Simulation summary

PBEsol run on C1 Mg2 Na2 S1 (P4mm, no. 99), biaxially strained by +1.5% in the (001) plane finished: calculated minimum direct energy gap = 0.817 eV
PBE run on cubic aluminum monophosphide, biaxially strained by +1% in the (111) plane finished: calculated minimum direct energy gap = 3.001 eV [expt.: unstrained AlP (zincblende, F-43m): smallest direct gap 3.58 eV (300 K)]
HSE06@PBE run on Cl9 In5 (R3̄c, no. 167), under an applied pressure of 1.5 GPa finished: calculated minimum direct energy gap = 3.498 eV
PBE0+D3(BJ)-ATM run on Hg1 Mg3 S1 Te3 (Pmm2, no. 25), uniaxial strain ∥ [100]: -0.5% finished: calculated minimum direct energy gap = 2.616 eV
HSE06@PBE run on Na6S5O (P31m), -1.5% biaxial strain in the (0001) plane finished: calculated minimum direct energy gap = 2.504 eV
r2SCAN+D3(BJ) run on O6 Si2 Sn1 (C2, no. 5), uniaxial strain ∥ [100]: -1% finished: calculated minimum direct energy gap = 4.001 eV
PBE0@PBE run on Hf1 Se4 Sn1 (I4̄, no. 82), same cell size and shape as HfSnS₄ finished: calculated minimum direct energy gap = 2.907 eV
HSE06 run on Ga1 In2 Sc3 Se6 Te3, 2D form (remark: doubtful: the step to a band edge, which was taken from another method's bands, may not hold here) finished: calculated minimum direct energy gap = 0.639 eV
GW (G₀W₀@PBE) run on HfZrO4 (P-4m2), -3% biaxial strain in the (001) plane finished: calculated minimum direct energy gap = 6.102 eV
PBEsol run on GaSe, sheet, +1.6% uniaxial strain along a shortest lattice vector finished: calculated minimum direct energy gap = 2.068 eV
HSEsol run on cadmium metavanadate (Fm3̄m, no. 225), under an applied pressure of 5 GPa finished: calculated minimum direct energy gap = 0.919 eV
HSE06@PBE run on strontium zirconium oxide (Imma, no. 74) finished: calculated minimum direct energy gap = 5.574 eV
PBEsol run on alpha-GeTe (R3m), +0.75% biaxial strain in the (0001) plane finished: calculated minimum direct energy gap = 0.521 eV
LDA run on ilmenite-type MgGeO3 (R-3), +1.5% uniaxial strain along [11-20], other dimensions held finished: calculated minimum direct energy gap = 4.125 eV [expt.: unstrained MgGeO3 (Pbca): optical gap 5.68 eV (polycrystal, 295 K, diffuse reflectance)]
WC run on rutile tin(IV) oxide, biaxially strained by -1% in the (001) plane finished: calculated minimum direct energy gap = 0.616 eV [expt.: SnO2 (P42/mnm): band gap 3.6 eV (n-type)]
PBE+D3(BJ) run on Hf3 S8 Zr1 (C2/m, no. 12), uniaxial strain ∥ [001]: -0.8% finished: calculated minimum direct energy gap = 0.773 eV
PBEsol run on Ga3 In1 P4 (R3m, no. 160) finished: calculated minimum direct energy gap = 1.010 eV
PBE run on Ag1 O1 Se1 Y1 (R3m, no. 160), same cell size and shape as YAgOTe (remark: doubtful: the gap is so narrow that the bands may be crossed or inverted) finished: calculated minimum direct energy gap = 0.222 eV
HSE06@PBE run on tetragonal LaOF (P4/nmm), -3.6% uniaxial strain along [110] finished: calculated minimum direct energy gap = 7.014 eV
PBEsol+U run on Hf1 O6 Pb2 Zr1 (I4mm, no. 107) finished: calculated minimum direct energy gap = 2.543 eV
HSE03 run on hexagonal tungsten silicide (P6₄22, no. 181) finished: calculated minimum direct energy gap = 1.024 eV
HSE06@PBE run on body-centered tetragonal zinc monoxide finished: calculated minimum direct energy gap = 2.634 eV [expt.: ZnO (P63mc): band gap 3.44 eV (0 K)]
PBEsol+D3(BJ) run on In4 S1 Se3 (P3m1, no. 156), biaxially strained by -2% in the (0001) plane finished: calculated minimum direct energy gap = 0.693 eV
r2SCAN run on chalcopyrite silver aluminum diselenide, same cell size and shape as AgGaSe₂ finished: calculated minimum direct energy gap = 1.739 eV [expt.: unstrained AgAlSe2 (I-42d): band gap 2.55 eV]
GW (G₀W₀@PBE) run on Al1 N1 O4 (I4̄, no. 82) finished: calculated minimum direct energy gap = 9.655 eV
PBE+D2 run on O8 Sn1 Ti2 Zr1 (I4̄, no. 82), uniaxial strain ∥ [001]: +2.4% finished: calculated minimum direct energy gap = 2.489 eV
PBEsol run on BaPbS2 (R-3m) (remark: doubtful) finished: calculated minimum direct energy gap = 1.740 eV
HSE06@PBE run on Ge13Si3 (Cm), -1.5% uniaxial strain along [010], other dimensions held finished: calculated minimum direct energy gap = 0.792 eV
HSE06@PBE run on B6 N1 Sb5 (P31m, no. 157) finished: calculated minimum direct energy gap = 1.265 eV
HSE06@PBE run on CO2 (C2), -1.5% biaxial strain in the (001) plane finished: calculated minimum direct energy gap = 10.24 eV
r2SCAN+rVV10 run on In1 N4 Sc3 (Pm3̄m, no. 221) finished: calculated minimum direct energy gap = 1.111 eV
PW91 run on Cd1 Te3 Zn2 (P3m1, no. 156), under an applied pressure of 2 GPa finished: calculated minimum direct energy gap = 0.838 eV